| Compound | Symmetry | Case | Method | Remark | Maximum zone-center phonon frequency (no LO-TO splitting) [1/cm] | measured |
|---|---|---|---|---|---|---|
| tetragonal Ti4Zn | #139 | ε_biax = +2.4% in the (100) plane | MACE-MPA-0 (machine-learned potential) | without LO-TO splitting | 236 | - |
| HfSn3SSe7 | P3m1 | - | r2SCAN+D3(BJ) | without LO-TO splitting | 319 | - |
| In2AlGaB2N6 | P1 | - | GGA-PBEsol | without LO-TO splitting | 1276 | - |
| orthorhombic In3Al2P4Sb | #44 | at the lattice parameters of In3Al2As4Sb | r²SCAN | without LO-TO splitting | 380 | - |
| ZnCd2Al2Te6 | P1 | - | r²SCAN | without LO-TO splitting | 309 | - |
| cubic HfTaNbCu | #216 | - | GGA-PBEsol | without LO-TO splitting | 211 | - |
| anti-CdI2-type Ti2O | - | under uniaxial strain of -2% in the [1-100] direction | GFN1-xTB (tight binding) | without LO-TO splitting | 345 | - |
| tetragonal GdOF | #129 | - | GGA-PBEsol | without LO-TO splitting | 522 | - |
| AgCu2AsSe4 | I-42m | on the lattice of AgCu2AsS4 | GGA-PBEsol | without LO-TO splitting | 306 | - |
| orthorhombic RuAsP | #31 | - | GGA-PBEsol | without LO-TO splitting | 456 | - |
| monoclinic Cd3HgTe4 | #6 | - | GGA-PBEsol | without LO-TO splitting | 152 | - |
| rhombohedral Ga5P2Sb3 | #160 | - | GGA-PBEsol | without LO-TO splitting | 349 | - |
| tetragonal TaRuCu | #107 | - | GGA-PBEsol | without LO-TO splitting | 238 | - |
| trigonal In4P3As | #156 | - | GFN1-xTB (tight binding) | without LO-TO splitting | 346 | - |
| trigonal Rh2In3 | #164 | - | PET-OMat-S (machine-learned potential) | without LO-TO splitting | 186 | - |
| tetragonal SrO | #136 | - | GGA-PBEsol | without LO-TO splitting | 435 | SrO (Fm-3m): highest zone-centre phonon 224.2 cm⁻¹ (TO mode) |
| HgBe4Se4Te | Imm2 | - | r²SCAN | without LO-TO splitting | 561 | - |
| ZrGe | Cmcm | - | LDA | without LO-TO splitting | 259 | - |
| cubic MgPtPdAl | #216 | - | HSEsol | without LO-TO splitting | 322 | - |
| triclinic Al2Ge4O11 | #2 | - | SevenNet-l3i5+D3(BJ) (machine-learned potential) | without LO-TO splitting | 1045 | - |
| orthorhombic V2MoO8 | #35 | under uniaxial strain of -2.25% in the [010] direction | GGA-PBEsol | without LO-TO splitting | 992 | - |
| NaCaMgInBr6 | R3 | - | MACE-MPA-0 (machine-learned potential) | without LO-TO splitting | 202 | - |
| tetragonal Nb6MoZn | #139 | - | GGA-PBEsol | without LO-TO splitting | 228 | - |
| trigonal La3As2P | #164 | - | HSE | without LO-TO splitting | 254 | - |
| Cd3TiRh4 | P4/mmm | - | HSE | without LO-TO splitting | 239 | - |
| CdMn2ZrO6 | R3 | - | MACE-MPA-0 (machine-learned potential) | without LO-TO splitting | 576 | - |
| tetragonal Cd2GeSe4 | #121 | - | MACE-MPA-0 (machine-learned potential) | without LO-TO splitting | 242 | - |
| kotulskite (PdTe) | #194 | ε_biax = +1.2% in the (10-10) plane | r²SCAN | without LO-TO splitting | 156 | - |
| orthorhombic NbInSn | #63 | - | PET-OMAD-S (machine-learned potential) | without LO-TO splitting | 211 | - |
| cubic Ag3VSe4 | #215 | - | PET-OMat-S (machine-learned potential) | without LO-TO splitting | 302 | - |
| rhombohedral Zn2HfSnO6 | #146 | - | HSE | without LO-TO splitting | 665 | - |
| tetragonal CdCN2 | #122 | - | GGA-PBEsol | without LO-TO splitting | 2061 | - |